We ran r2SCAN on AuN2STi4 (space group P-6m2) and found that its cell volume per atom is 13 Å³ per atom.

When AlFe4Ti3 (space group P4/mmm) is calculated with r2SCAN, the cell volume per atom is 12 Å³ per atom.

We ran r2SCAN on Ag2NiO2 (space group C2/m) and found that its cell volume per atom is 12 Å³ per atom. When it is measured, the volume is 11.82 Å³/atom (diffraction).

We ran r²SCAN+rVV10 on As2Sn2Te5 (space group P-3m1) and found that its cell volume per atom is 29 Å³ per atom.